Computed values

crystal & space group & case & lab value & functional & remark & result \\
\hline
hexagonal NbMnSi & P-62m & (0001) plane strained biaxially by -1.5% & unstrained NbMnSi (Fe2P type, P-62m): a = 6.416, c = 3.553 Å (293 K) & GGA-PBEsol & - & cell length a 6.270 Å; c-axis length 3.510 Å; ρ 7.334 g/cm3; nearest-neighbor distance averaged over all atoms 2.431 Å; distance from niobium to the closest atom in its first coordination shell 2.577 Å; largest Nb–ligand distance in the first coordination shell 2.864 Å \\
AlScN2 & C2/m & - & - & GGA-PBEsol & - & atomic volume 9.8 Å3/atom \\
Mn2Rh2SbBi3 & Pm & - & - & GGA-PBE & - & mean density of states in a window of roughly ±0.4 eV centred on E$_F$ 0.527 states/eV per atom; maximum atom-resolved spin moment 3.697 μB \\
monoclinic PdNi$_3$Si$_4$ & Pm & - & - & GGA-PBEsol & - & atomic volume 12.5 Å3/atom \\
2H-WSSe & - & - & - & TPSS & doubtful: it includes the strain energy of another functional's geometry & ΔH$_f$ -0.66 eV atom⁻¹ \\
orthorhombic InGa$_2$Sb$_3$ & C222 & - & - & r2SCAN meta-GGA & - & lowest zone-center optical phonon frequency (negative if imaginary) 46.34 cm^-1 \\
orthorhombic MgPbO$_2$ & Amm2 & (010) plane strained biaxially by -0.5% & - & GGA-PBEsol & - & cell length a 3.058 Å; unit cell dimension b 3.066 Å; c-axis length 11.96 Å; ρ 7.805 g/cm3; nearest-neighbor distance averaged over all atoms 2.145 Å; distance from oxygen to the closest atom in its first coordination shell 2.005 Å \\
Rb4HCl3 & P4/mmm & - & - & PBEsol+D3 & - & hole conductivity effective mass (directional harmonic mean) 1.786 m_0; VRH shear modulus G 8.09 GPa; Hill Young's modulus E$_H$ 20.68 GPa; stiffness matrix element C11 26.44 GPa; stiffness matrix element C12 17.04 GPa \\
monoclinic MgCdZn$_2$Te$_4$ & Cm & (001) plane strained biaxially by +2.25% & - & GGA-PBE & - & cell length a 15.24 Å; unit cell dimension b 4.596 Å; c-axis length 7.697 Å; ρ 4.884 g/cm3; nearest-neighbor distance averaged over all atoms 2.735 Å; distance from tellurium to the closest atom in its first coordination shell 2.688 Å \\
hexagonal Fe$_2$Cu$_2$InAl & P-6m2 & at a pressure of 10 GPa & - & revTPSS & - & density of states at the Fermi level 0.966 states/eV per atom; spin polarisation in the vicinity of the Fermi level -66.34 %; maximum atom-resolved spin moment 2.322 μB \\
D022-TiGa$_3$ & - & - & - & GGA-PBEsol & without LO-TO splitting & ω$_{max}$(Γ) 273 cm^-1 \\
orthorhombic Nb$_2$O$_5$ & Cmmm & ε_[100] = +0.8%, uniaxial & unstrained Nb2O5 (C2/c): volume = 11.91 Å³/atom (diffraction) & GGA-PBEsol & - & atomic volume 13.8 Å3/atom \\
Mo2SeTe3 & P3m1 & - & - & r2SCAN+rVV10 & - & ΔH$_f$ -0.40 eV atom⁻¹ \\
CuPt-ordered InGaSb$_2$ & - & - & - & GGA-PBEsol & - & ρ 5.660 g/cm3; nearest-neighbor distance averaged over all atoms 2.691 Å; cell length a 4.459 Å; c-axis length 21.88 Å; closest interatomic contact involving gallium 2.646 Å \\
rhombohedral TaNb$_3$WC$_5$ & R3m & - & - & PET-MAD-S 1.6 (machine-learned potential) & - & VRH shear modulus G 133.5 GPa; Hill Young's modulus E$_H$ 343.3 GPa; stiffness matrix element C11 435.5 GPa; stiffness matrix element C12 161.1 GPa; stiffness matrix element C13 205.5 GPa; stiffness matrix element C33 387.4 GPa \\
TiGeO4 & P21/c & - & - & HSEsol & - & calculated minimum vertical band gap 3.026 eV \\